First-principles data

tetragonal GeS2 (No. 122); r2SCAN+D3(BJ); calculated smallest direct gap 3.141 eV
Li4BaAs2 (R-3m); DFT (PBEsol); hole mass (harmonic mean over directions) 0.379 m_e; shear modulus (Hill average) 30.17 GPa; Young's modulus (Hill average) 71.48 GPa; elastic constant C11 86.86 GPa; elastic constant C12 15.98 GPa
B4TiV (No. 191); HSE06 hybrid DFT; density of states within about 0.2 eV of the Fermi level 0.244 states/eV per atom
O6SnTiZn2 (No. 146); SG4; mean electronic relative permittivity 5.349; long-wavelength refractive index (mean over directions) 2.313; birefringence (extraordinary less ordinary index) -0.181
AcK2Se4Y (No. 10); DFT (PBEsol); transverse speed of sound in a polycrystal 2.116 km/s; elastic Debye temperature 222.9 K
MoTa3W2 (No. 65); N12; calculated band gap 0.00 eV
Sn3Ge2SiN8 (R3m), at 3 GPa; PET-OMat-S (machine-learned potential); volume 11.4 Å³/atom
B2CoIr2Sc (No. 66); DFT (PBEsol); lowest optical phonon at the zone centre (negative if imaginary) -81.37 cm⁻¹
HfSeTe (No. 12); r2SCAN+D3(BJ) (remark: doubtful: the gap is so narrow that the bands may be crossed or inverted); calculated smallest direct gap 0.329 eV
Cd2Cl2F4InTl (No. 107), at 1 GPa; r2SCAN meta-GGA; calculated band gap 1.80 eV
Bi2Ca2O2Pb3 (No. 115); DFT (PBEsol) (remark: without LO-TO splitting); highest zone-center phonon 310 cm-1
Sb2Se3 (P-3m1); optB86b-vdW; volume 27.8 Å³/atom [measured: Sb2Se3 (Pnma): volume 27.09 Å³/atom (diffraction)]